Computed values

Calculations on CrAu8 (I4/mmm, #139) with PET-OMat-S (machine-learned potential) (remark: without LO-TO splitting) yield a highest optical phonon frequency at Γ of 169 1/cm.

With HSE06, we obtain for NiAs-type NbS (P63/mmc) a DOS near EF (about ±0.2 eV) of 0.537 states/eV per atom and a Fermi-surface average of vF of 6.933 10⁵ m/s.

With r²SCAN, we obtain for a neutral Cu vacancy (4-fold site) in Ti3Cu3S8 (R-3m) (28-atom cell, from the pure elements) an energy of formation of 1.1 eV.

Calculations on Sr3MoO6 (R-3, #148) with DD-RSH-CAM yield a calculated maximum gap around the Fermi energy of 5.489 eV and a calculated ε(lowest unoccupied) − ε(highest occupied) of 5.489 eV.

With r2SCAN+D3(BJ)-ATM, we obtain for a Ga dopant on a B site in Hf2Ru6B (Fm-3m, #225) (1 in every 4 substituted) a substitution energy of 3.1 eV.

Calculations on the (001) NaFeGe2O6 pyroxene surface (film thickness 5.3 Å) with MS1 (remark: not the ground state) yield a conduction band minimum below the vacuum level of 5.7 eV.

Calculations on a Cd dopant on an Ag site in Sr5PtAg2 (C2/c, #15) (12.5% Cd doping) with r²SCAN yield a DOS near EF (about ±0.4 eV) of 0.589 states/eV per atom.

With PBEsol, we obtain for MgGa2 (I4/mmm, #139) a DOS near EF (about ±0.2 eV) of 0.389 states/eV per atom and a Fermi-surface average of vF of 11.34 10⁵ m/s.

With r²SCAN, we obtain for the (110) RhPt4 surface (I4/m, #87) (film thickness 13.1 Å) a DOS near EF (about ±0.2 eV) of 1.685 states/eV per atom.

Calculations on Ti2NbNi3Cu3Al3 (Imm2, #44) with HSE06 yield a DOS near EF (about ±0.4 eV) of 0.225 states/eV per atom and an E_mix (ref. TiNiCuAl and NbNiCuAl, both F-43m) of -19.34 meV atom⁻¹.

With LDA, we obtain for the (100) Na2TlPS4 surface (I-42m, #121) (film thickness 14.1 Å) an ionisation energy of 5.9 eV.

Calculations on Pt substituting for Ni (site 2 of 5) in Rh3CoNi12 (P4/mmm) (8.33% Pt) with AM05 yield a DOS near EF (about ±0.4 eV) of 1.592 states/eV per atom, a DOS spin polarization near EF of -41.96 %, a total magnetization of the cell of 11.27 Bohr magnetons and a largest local magnetic moment (spin contribution) of 1.812 Bohr magnetons.

Calculations on Sb substituting for As (4-fold site) in La2MnIr4As3 (C222) (1 in 9) with MS1 (remark: not the ground state) yield a DOS near EF (about ±0.4 eV) of 0.523 states/eV per atom, a DOS spin polarization near EF of -9.34 %, a total magnetization of the cell of 12.12 Bohr magnetons and a largest local magnetic moment (spin contribution) of 3.797 Bohr magnetons.

Calculations on MgMnIn4S8 (R3m, #160) with r2SCAN+rVV10 (remark: not the ground state) yield a largest local magnetic moment (spin contribution) of 4.470 Bohr magnetons.

With r²SCAN, we obtain for a (100)-oriented surface of AIS (AgInS2) (Pmn21, #31) (film thickness 8.2 Å) a conduction band minimum below the vacuum level of 4.5 eV.

With HSE06, we obtain for a neutral missing S atom (next to 4 Cd) in MgCd3S2Se2 (Amm2, #38) (32-atom supercell, elemental reference states) an energy of formation of 2.9 eV.

With PBEsol, we obtain for a Mg dopant on a vanadium site in vanadium monoselenide (VSe) (Cmcm, #63) (1 in every 16 substituted) a calculated maximum gap around the Fermi energy of 0.218 eV and a calculated ε(lowest unoccupied) − ε(highest occupied) of 0.218 eV.

Calculations on a neutral Ta vacancy (next to 4 Mo and 4 Ta) in Ta2WMo2 (Fmm2) (35-atom cell) with HSE06 yield a DOS near EF (about ±0.4 eV) of 0.543 states/eV per atom.

With HSE06, we obtain for the (11-20) CrNbCN surface (R3m, #160) (film thickness 7.6 Å) a DOS near EF (about ±0.2 eV) of 0.180 states/eV per atom, a DOS spin polarization near EF of 2.33 % and a largest local magnetic moment (spin contribution) of 2.448 Bohr magnetons.

Calculations on Sr3Cu2Ga7 (C2/m, #12) with HSE06 yield a DOS near EF (about ±0.4 eV) of 0.323 states/eV per atom.

Calculations on a (110) film of Pd2AgSb (about 9 Å thick (on the ordered crystal's own axes), with Cu for the outermost Ag) with r²SCAN yield a workfunction of 4.7 eV.

Calculations on W substituting for V in ZrV2O7 (Pa-3) (1 in 8) with PBEsol yield a calculated maximum gap around the Fermi energy of 2.474 eV and a calculated ε(lowest unoccupied) − ε(highest occupied) of 0.000 eV. Experimentally, undoped ZrV2O7 (Pa-3) has an optical gap of 2.05 eV (ceramic, 298 K, UV-vis absorption).

With PBEsol, we obtain for vanadium(III) fluoride (VF3) (Pnma, #62) a formation energy per atom of -2.9 eV/atom. In experiments on VF3 (R-3c), the formation enthalpy is -1263 kJ/mol, or -3.272 eV/atom (quoted experimental enthalpy).

Calculations on Fe substituting for Al (next to 4 P) in In3Al2NP4 (Cm) (1 in 6) with PBEsol (remark: doubtful: the moment doesn't fit the electron count, so bands are partly filled on this k-mesh) yield a total magnetization of the cell of 4.559 Bohr magnetons and a largest local magnetic moment (spin contribution) of 3.087 Bohr magnetons.